Computed values

## W3Mo (Fm-3m), neutral Mo-on-W antisite (next to 4 Mo and 4 W), 32-atom cell, Mo-rich
r2SCAN results
E_form: 0.01 eV

## BaZnP, slab model of the (010) surface, about 12 Å thick (on the ordered crystal's own axes)
r2SCAN results
electron affinity χ: 2.51 eV

## orthorhombic ordered BaSe0.5Te0.5 (010) (Pmmn, No. 59), 10.2 Å film
HSE06 results
ionization potential (IP): 4.62 eV

## WFe5Al4 (P4/mmm)
PET-OMat-S (machine-learned potential) results
elastic stiffness coefficient c44: 121.6 GPa
ν_H: 0.279
v_L (polycrystal): 6.258 km/s
S-wave velocity of the polycrystalline material: 3.465 km/s
Debye temperature from elastic constants: 499.5 K

## alpha-iron disilicide, Sc_Fe defect, 12.5% Sc
PBEsol results
a-axis lattice constant: 2.713 Å
cell parameter along the c axis: 5.218 Å
average nearest-neighbor distance at the 8-coordinate dopant site: 2.553 Å
per-atom volume change ΔV/V_0: 4.981 %

## trigonal discandium carbide (11-20) (P-3m1, No. 164), 11.5 Å film
HSE06 results
electronic density of states near the Fermi level (within about 0.2 eV): 0.494 states/eV per atom

## MgAg3In3, slab model of the (0001) surface, about 11 Å thick (on the ordered crystal's own axes), with Tl for the outermost In
HSE12+SOC results
computed energy gap: 0.00 eV

## trigonal Cd4Hg2Se3Te3 (P3m1, No. 156), neutral Va_Cd defect (site 3 of 4), 36-atom cell, from the pure elements
PET-OMat-S (machine-learned potential) results
E_form: 2.95 eV

## MoAl4 (I4/m), (101) surface, 12.4 Å film
HISS results
electronic density of states near the Fermi level (within about 0.2 eV): 0.345 states/eV per atom

## orthorhombic ScAgZrS4 (Imma, No. 74)
MGGAC results
electron band mass: 0.48 m0

## hexagonal CaPt2In (10-10) (P63/mmc, No. 194), 3.9 Å film
SevenNet-0 (machine-learned potential) results
γ_surf: 1.02 J/m^2

## wurtzite gallium phosphide (11-20) (P63mc, No. 186), 5.7 Å film
HSE06@PBE results
computed energy gap: 1.81 eV
experimental value: GaP (P63mc): band gap = 2.19 eV (nanostructure, film, 10 K, photoluminescence excitation)

## monoclinic Hf4Nb2C3N3 (P2/m, No. 10), neutral Va_Hf defect (site 2 of 2), 24-atom cell
r2SCAN results
electronic density of states near the Fermi level (within about 0.4 eV): 0.220 states/eV per atom

## CdPbP2 (I-42d)
r2SCAN results
mass density: 5.847 g/cm³
nearest-neighbor distance averaged over all atoms: 2.590 Å
a-axis lattice constant: 6.017 Å
cell parameter along the c axis: 11.97 Å
mean Pb–neighbor distance (4 nearest neighbors): 2.623 Å

## trigonal Ba2NiF6 (10-10) (P-3m1, No. 164), 9.9 Å film
LDA+U results
electron affinity χ: 0.80 eV

## CaSb2F12, neutral Va_F defect (site 5 of 6) in a sheet, 30-atom cell
SOGGA results
remark: doubtful
ionization potential (IP): 7.63 eV

## monoclinic Nb4VC5 (110) (C2/m, No. 12), 5.9 Å film
r2SCAN results
γ_surf: 3.21 J/m^2

## triclinic ordered Ta0.375Nb0.625P (P1, No. 1), Si_P defect (site 1 of 5), 1 in 16
HSE06 results
remark: doubtful: it includes the strain energy of another functional's geometry
substitution energy E_sub: 1.81 eV

## rhombohedral CaLa2ZrO6 (10-10) (R-3, No. 148), 3.4 Å film
r2SCAN results
γ_surf: 0.95 J/m^2

## tetragonal Ta2Nb5 (I4/mmm, No. 139), neutral Va_Ta defect, 35-atom cell, Nb-rich
PET-OMAD-S (machine-learned potential) results
E_form: 2.83 eV

## Hf6Zr2N (Fm-3m), (111) surface, 20.6 Å film
optB88-vdW results
electron work function: 4.84 eV

## orthorhombic LaNi2Zn5 (Immm, No. 71)
PET-OMat-S (machine-learned potential) results
lowest optical phonon frequency at Γ (imaginary shown as negative): 61.27 1/cm

## trigonal NaLi2LaP2 (P-3m1, No. 164)
HSE06 results
computed largest gap near E_F: 1.204 eV
computed E_gap (HOMO-LUMO): 1.204 eV

## HgGa2Se2 (C2/m), (010) surface, 3.7 Å film
HSE06 results
computed energy gap: 1.79 eV

## MnFe2Pt2Ni (P4/mmm), (110) surface, 7.6 Å film
vdW-DF2 results
remark: not the ground state
electron work function: 4.67 eV

## monoclinic Sr2FeTaO6 (010) (P21/c, No. 14), 11.2 Å film
r2SCAN results
remark: not the ground state
largest local magnetic moment (spin contribution): 3.996 μ_B

## cubic Nb6MnAl (Pm-3, No. 200)
HSE06 results
electronic density of states near the Fermi level (within about 0.4 eV): 0.483 states/eV per atom

## bixbyite indium oxide (Ia-3, No. 206), Ti_In defect (site 1 of 2), 1 in 16
r2SCAN results
substitution energy E_sub: -3.17 eV

## triclinic InSn5O3F3Br3 (P1, No. 1), far pair
OFR2 results
computed largest gap near E_F: 1.565 eV
computed E_gap (HOMO-LUMO): 1.565 eV

## trigonal ordered Hg0.25Zn0.75S0.25Te0.75 (11-20) (P3m1, No. 156), 6.4 Å film
BEEF-vdW results
electron affinity χ: 3.99 eV

## tetragonal Co2Pt2Ni3 (I4/mmm, No. 139)
PBEsol results
magnetization M: 0.84 μB per atom

## 2H-TaS2 (P63/mmc), Zr substituting for Ta, 1 in 8
LDA results
remark: doubtful: the cells may differ in a second way, such as a distortion that only some of them made, so their differences needn't come from the stated change
electronic density of states near the Fermi level (within about 0.4 eV): 0.609 states/eV per atom